C5H5ClNO4Re (P21/c): theory against experiment

Volume
- calculated, r²SCAN+rVV10: 11.88 Å³/atom
- expt.: 12.49 Å³/atom (170 K, diffraction)